Computed values

Measurements on RbAuBr4 (P21/c) find a volume of 33.87 Å³/atom (diffraction). Within HSE06, RbAuBr4 (P21/c) is found to have a V/N of 37 Å3/atom.

Within PET-OMAD-S (machine-learned potential), Sn4GeTe5 (I4) is found to have a V/N of 30 Å3/atom.

hR24-tungsten triboride was studied in r2SCAN, where its V/N equals 9 Å3/atom.

TeSe2 (C2/m) was studied in r2SCAN+D3(BJ), where its V/N equals 28 Å3/atom.

Within HSE06, Hg3Zn3Se3STe2 (Cm) is found to have a V/N of 28 Å3/atom.

Within r2SCAN+SOC, LaPtSiGe (Amm2) is found to have a V/N of 20 Å3/atom.

Na3SmBr6 (R-3) was studied in r2SCAN, where its V/N equals 32 Å3/atom.

Within PBEsol, MgTaVO6 (Cm) is found to have a V/N of 12 Å3/atom.

Within r2SCAN, Sr2AgPd3Al4 (P-4m2) is found to have a V/N of 21 Å3/atom.

Within PBEsol, V2Se3 (P21/m) is found to have a V/N of 17 Å3/atom.

Within SevenNet-0 (machine-learned potential), LaBiO2Se (P21/m) is found to have a V/N of 21 Å3/atom.

Within PBEsol, CoNi3B4 (Cm) is found to have a V/N of 8 Å3/atom.

Sn3PbHgSe5 (Cm) was studied in PBEsol (remark: doubtful: the cells may differ in a second way, such as a distortion that only some of them made, so their differences needn't come from the stated change), where its V/N equals 26 Å3/atom.

In experiments on ZrW2 (Fd-3m), the volume is 18.40 Å³/atom (diffraction). Within r2SCAN, ZrW2 (P63/mmc) is found to have a V/N of 19 Å3/atom.

Within r2SCAN+SOC, RhIn2 (Fm-3m) is found to have a V/N of 21 Å3/atom.

Ba2Pb6Se5S3 (I4/mmm) was studied in SevenNet-0 (machine-learned potential), where its V/N equals 31 Å3/atom.

ReMoAu10 (Imm2) was studied in PET-OMat-S (machine-learned potential), where its V/N equals 17 Å3/atom.

FeRu2B3 (R32) was studied in SCAN+rVV10, where its V/N equals 9 Å3/atom.

Measurements on HfSiO4 (I41/amd) find a volume of 10.73 Å³/atom (diffraction). HfSiO4 (I41md) was studied in PBEsol, where its V/N equals 10 Å3/atom.

In the lab, EuAl2Ge2 (P-3m1) shows a volume of 22.51 Å³/atom (293 K, diffraction). Within r2SCAN, EuAl2Ge2 (P-3m1) is found to have a V/N of 22 Å3/atom.

GdNi3PdIn (R3m) was studied in PBEsol, where its V/N equals 15 Å3/atom.

ZrNbCGe (P-3m1) was studied in r2SCAN, where its V/N equals 15 Å3/atom.

Within r2SCAN, NiCu2Zn3 (P4/mmm) is found to have a V/N of 12 Å3/atom.

Within r2SCAN+D3(BJ), Sc6In2O (Fm-3m) is found to have a V/N of 20 Å3/atom.

Measurements on NbCoTe2 (Cmce) find a volume of 22.05 Å³/atom (diffraction). Within rVV10, NbCoTe2 (Cmce) is found to have a V/N of 23 Å3/atom.

Experimentally, NpRh3 (Pm-3m) has a volume of 16.41 Å³/atom (diffraction). Within r2SCAN, NpRh3 (R-3m) (remark: doubtful) is found to have a V/N of 16 Å3/atom.

Within SOGGA, Re2Al (I4/mmm) is found to have a V/N of 14 Å3/atom.

Zr2CoNi2PdGe3 (Amm2) was studied in HSE06, where its V/N equals 15 Å3/atom.

Within PBEsol, MgPt2In (I4/mmm) is found to have a V/N of 16 Å3/atom.

Within PET-OMat-S (machine-learned potential), GaAl3Sb2As2 (Amm2) is found to have a V/N of 27 Å3/atom.

FePtNi3 (Cm) was studied in MACE-MPA-0 (machine-learned potential), where its V/N equals 12 Å3/atom.

Within PBEsol, Li6TaNb4VCo6Al6 (P1) is found to have a V/N of 13 Å3/atom.